Q: What does r²SCAN give for intermetallic MoAl3 in Immm, #71?
A: The formation energy is -0.31 eV per atom.

Task: estimate the r²SCAN+D4 result for gamma′-GaSe.
Answer: formation energy -0.68 eV per atom
In experiments on GaSe (P-6m2), the formation enthalpy is -159 kJ/mol (298 K).

Q: What does r²SCAN give for the titanium technetium boride Ti2TcB4 in Imm2, #44?
A: The formation energy is -0.92 eV per atom.

Task: estimate the r²SCAN+D4 result for TiO(OH)2 in Amm2, #38.
Answer: formation energy -2.15 eV per atom

Q: What does r²SCAN+rVV10 give for Cs4(N3)(OCN)3 in Pm, #6?
A: The formation energy is -0.91 eV per atom.

Q: What does r²SCAN give for Ti2Se2S in R-3m, #166?
A: The formation energy is -1.39 eV per atom.

Q: What does r²SCAN give for intermetallic TiNb2Sn in F-43m, #216?
A: The formation energy is -0.20 eV per atom.

Q: What does r²SCAN+rVV10 give for CsAsO2 in Ama2, #40?
A: The formation energy is -1.65 eV per atom.